First-principles data

Compound	Space group	Case	Method	Remark	Result	observed
CuYSTe	P2$_{1}$/c, No. 14	-	r2SCAN	-	directional harmonic mean hole mass ⟨1/m$_{h}$*⟩⁻¹ 0.457 m0	-
ZrS3	Cmcm	at 3 GPa	GFN1-xTB (tight binding)	doubtful: it relaxed to a cell whose proportions differ from the given one's by over 8%	directional harmonic mean hole mass ⟨1/m$_{h}$*⟩⁻¹ 1.756 m0	ZrS3 (P21/m) at ambient pressure: hole mass = 0.49 m_e (along a, nano-ARPES)
cubic CsPbBr3	Pm-3m	+1% uniaxial strain along [110], other dimensions held	LDA	-	directional harmonic mean hole mass ⟨1/m$_{h}$*⟩⁻¹ 0.111 m0; energy relative to the unstrained structure 0.426 meV atom⁻¹; σ (uniaxial, tension positive) 0.381 GPa	unstrained CsPbBr3 (Pnma): hole mass = 0.26 m_e (angle-resolved photoelectron spectroscopy)
Ge4RuP4	P1	-	PBEsol	-	directional harmonic mean hole mass ⟨1/m$_{h}$*⟩⁻¹ 1.169 m0	-
CsKNa2Mg4Bi4	I4mm	-	TASK	-	directional harmonic mean hole mass ⟨1/m$_{h}$*⟩⁻¹ 0.542 m0	-
CaPb2S3	P-3m1	-	WC	-	directional harmonic mean hole mass ⟨1/m$_{h}$*⟩⁻¹ 0.238 m0; arithmetic mean of the Voigt and Reuss shear moduli 34.61 GPa; Young's modulus (Voigt–Reuss–Hill average) 87.40 GPa; single-crystal elastic constant C11 103.2 GPa; single-crystal elastic constant C12 32.57 GPa	-
TaLiO$_{3}$	Pnma, No. 62	pressure: 3 GPa	PBEsol	doubtful	directional harmonic mean hole mass ⟨1/m$_{h}$*⟩⁻¹ 3.318 m0	-
Al$_{2}$Sr$_{3}$O$_{6}$	I4/mmm, No. 139	biaxially strained by +1.2% in the (100) plane	LAK	-	directional harmonic mean hole mass ⟨1/m$_{h}$*⟩⁻¹ 1.113 m0	-
Bi2O2Se	I4/mmm	-0.8% uniaxial strain along [100]	r2SCAN	-	directional harmonic mean hole mass ⟨1/m$_{h}$*⟩⁻¹ 0.508 m0; energy relative to the unstrained structure 0.527 meV atom⁻¹; σ (uniaxial, tension positive) -1.030 GPa	unstrained Bi2O2Se (I4/mmm): hole mass = 0.3 m_e (single crystal, transverse, ARPES)
C$_{3}$H$_{12}$AlN	R3m, No. 160	biaxially strained by +3.6% in the (11-20) plane	rVV10	doubtful	directional harmonic mean hole mass ⟨1/m$_{h}$*⟩⁻¹ 3.527 m0	-
IrBiS	P213	-1.2% uniaxial strain along [001]	PBEsol	doubtful	directional harmonic mean hole mass ⟨1/m$_{h}$*⟩⁻¹ 0.397 m0	-
Rb$_{2}$TeBr$_{2}$Cl$_{2}$I$_{2}$	C2/m, No. 12	-	GLLB-SC	-	directional harmonic mean hole mass ⟨1/m$_{h}$*⟩⁻¹ 1.406 m0	-
InAuGeS$_{4}$	I-4, No. 82	-	r2SCAN	-	directional harmonic mean hole mass ⟨1/m$_{h}$*⟩⁻¹ 0.464 m0	-
Zr$_{3}$PtS$_{6}$Se$_{2}$	R-3m, No. 166	-	r2SCAN	-	directional harmonic mean hole mass ⟨1/m$_{h}$*⟩⁻¹ 0.540 m0; arithmetic mean of the Voigt and Reuss shear moduli 24.97 GPa; Young's modulus (Voigt–Reuss–Hill average) 62.80 GPa; single-crystal elastic constant C11 82.28 GPa; single-crystal elastic constant C12 25.33 GPa	-
FeLu$_{3}$O$_{6}$	Cmc2$_{1}$, No. 36	-	PBEsol	-	directional harmonic mean hole mass ⟨1/m$_{h}$*⟩⁻¹ 2.058 m0; max. atomic spin moment m$_{s}$ 3.770 Bohr magnetons; median energy of optical transitions 7.773 eV	-
HgCu$_{2}$SiS$_{4}$	I-42m, No. 121	-	LDA	-	directional harmonic mean hole mass ⟨1/m$_{h}$*⟩⁻¹ 0.352 m0	-